Calculated properties

Crystal & Symmetry & Case & Theory & Remark & Vacuum work function [eV] & experiment \\
\hline
Hf5In2 & - & (100) thin film, ~13 Å thick ({211} of the parent cubic lattice), outermost Hf replaced by Sc & r2SCAN & - & 3.31 & - \\
MgLaRhSi2 & No. 119 & (1 0 0) surface plane, 8.2 Å thin film & PBEsol & - & 3.58 & - \\
BaCa2Mg2In2 & R-3m & (11-20) surface, 7.6 Å film & r2SCAN & - & 3.25 & - \\
Nb5WMn4 & No. 123 & (1 1 0) surface plane, 6.5 Å thin film & r2SCAN+rVV10 & - & 4.56 & - \\
SrPt2CuGa & No. 119 & (1 0 0) surface plane, 8.3 Å thin film & HSE06 & - & 3.53 & - \\
RuRh3 & No. 139 & (1 0 0) surface plane, 3.8 Å thin film & WC & - & 5.12 & - \\
TaSn2 & No. 140 & (1 0 1) surface plane, 8.6 Å thin film & MS-PBEl & - & 4.24 & - \\
MoPtPd & Imm2 & (110) surface, 11.2 Å film & r2SCAN & - & 5.13 & - \\
TaWS3Se & No. 8 & 2D sheet, 1-layer & rMS-RPBEl & doubtful & 5.71 & - \\
VCr8 & No. 139 & (1 0 0) surface plane, 12.7 Å thin film & PBEsol & doubtful: a missing or small moment may come from starting with too little spin, or none & 4.34 & - \\
Mg3Au2Zn & P4/mmm & (101) surface, 9.4 Å film & r2SCAN+SOC & - & 3.93 & - \\
alpha-iron disilicide & - & (1 1 0) surface plane, 9.5 Å thin film & HISS & - & 4.94 & FeSi2 (Cmce): work function 4.7 eV (film, ultraviolet photoelectron spectroscopy) \\
Ti5In4Al & No. 123 & (1 0 1) surface plane, 5.8 Å thin film & PBEsol & - & 3.76 & - \\
TaS2 & - & sheet & r2SCAN & - & 5.21 & - \\
Co2CuAl2 & No. 139 & (1 1 0) surface plane, 4.0 Å thin film & PBEsol & - & 4.67 & - \\
ScNbSi & No. 129 & (0 0 1) surface plane, 14.6 Å thin film & r2SCAN & - & 2.71 & - \\
Ti2TaNi & P4/mmm & (110) surface, 6.3 Å film & PBEsol & - & 4.37 & - \\
TiW4 & I4/m & (110) surface, 19.9 Å film & PBEsol & - & 4.19 & - \\
Zr8N3O2 & No. 12 & (1 1 0) surface plane, 5.5 Å thin film & HSE06 & - & 3.10 & - \\
TiSSe & - & 2D sheet & r2SCAN & doubtful & 5.54 & - \\
PdAu2In & I-4m2 & (100) surface, 6.2 Å film & r2SCAN & - & 4.62 & - \\
Co2GaGe2 & No. 164 & (0001) surface plane, 14.1 Å thin film & LDA & - & 4.69 & - \\
BaSrPdAl & R3m & (11-20) surface, 11.0 Å film & PBEsol & - & 2.80 & - \\
Sc6BiO12 & R-3 & (11-20) surface, 9.4 Å film & r2SCAN+D3(BJ)-ATM & - & 5.79 & - \\
CaCuAl & No. 62 & (1 0 0) surface plane, 14.0 Å thin film & GAM & - & 3.71 & - \\
Zr3Ti3SiAs2 & No. 189 & (10-10) surface plane, 17.9 Å thin film & PBEsol & - & 3.68 & - \\
C40 NbSi2 & P6422 & (11-20) surface, 4.0 Å film & r2SCAN+SOC & - & 4.35 & NbSi2 (P6222): work function 4.18 eV (298 K) \\
BaAgZn2 & No. 160 & (11-20) surface plane, 4.5 Å thin film & r2SCAN+SOC & - & 2.82 & - \\
Sc6Sb5Te & C2/m & (010) surface, 18.5 Å film & r2SCAN & - & 4.05 & - \\
HfNbAg & - & (100) thin film, t ≈ 8 Å, outermost Ag atoms replaced with Cu & r2SCAN & - & 3.66 & - \\
La3NiSn & No. 194 & (10-10) surface plane, 6.4 Å thin film & r2SCAN & - & 3.09 & - \\
NiSnBi & - & (11-20) thin film, roughly 8 angstroms thick, using the ordered phase's crystallographic axes, outermost tin atoms replaced by antimony & optPBE-vdW & - & 4.43 & - \\